HSE06+D3 gives Cl1 Nb1 O8 Pb2 Se2 (space group #4) a theoretical least direct gap of 3.76 eV. PBE0 gives Cs1 Dy1 Te3 Zn1 (space group #63) (structure relaxed with r2SCAN+rVV10) (remark: 4f levels left out) a theoretical least direct gap of 2.74 eV. When it is measured, the band gap is 2.12 eV (orthorhombic, approximate). HSE06+D3 gives xenotime TmPO$_4$ (remark: 4f levels left out) a theoretical least direct gap of 8.30 eV. B3LYP predicts that Be1 O4 S1 (space group #82) has a theoretical least direct gap of 9.24 eV. r2SCAN predicts that double perovskite La$_2$MgTiO$_6$ has a theoretical least direct gap of 3.67 eV. revPBE predicts that Cl3 Re1 (space group #166) (remark: it relaxed far from the starting structure) has a theoretical least direct gap of 1.19 eV. B3LYP gives Gd1 S3 Sc1 (space group #62) a theoretical least direct gap of 3.30 eV. In experiments on it, the band gap is 2.1 eV (optical band gap). HSE06 gives Ba1 Hg1 S2 (space group #26) (structure relaxed with r2SCAN+rVV10) a theoretical least direct gap of 2.04 eV. BLYP predicts that F5 Nb1 (space group #12) (remark: it relaxed far from the starting structure) has a theoretical least direct gap of 4.94 eV. HSE06, corrected for spin-orbit coupling gives antifluorite K$_2$Te a theoretical least direct gap of 2.74 eV. r2SCAN+D4 predicts that Ba3 Er2 P4 S16 (space group #60) (remark: 4f levels left out) has a theoretical least direct gap of 2.74 eV. B3LYP predicts that orthorhombic Ca$_2$Ge (single point on the r2SCAN geometry) has a theoretical least direct gap of 1.25 eV. HSE06+D3 predicts that Ba2 Cu3 Na1 S5 (space group #12) has a theoretical least direct gap of 2.07 eV. HSE06+D3 predicts that Ca1 H2 O2 (space group #164) has a theoretical least direct gap of 6.18 eV. PBE0 gives Ge1 Li2 O3 (space group #36) a theoretical least direct gap of 6.51 eV. Measurements on Ge1 Li2 O3 (Cmc21) find an optical gap of 6.0 eV. optB86b-vdW gives wolframite-type InTaO$_4$ a theoretical least direct gap of 3.81 eV.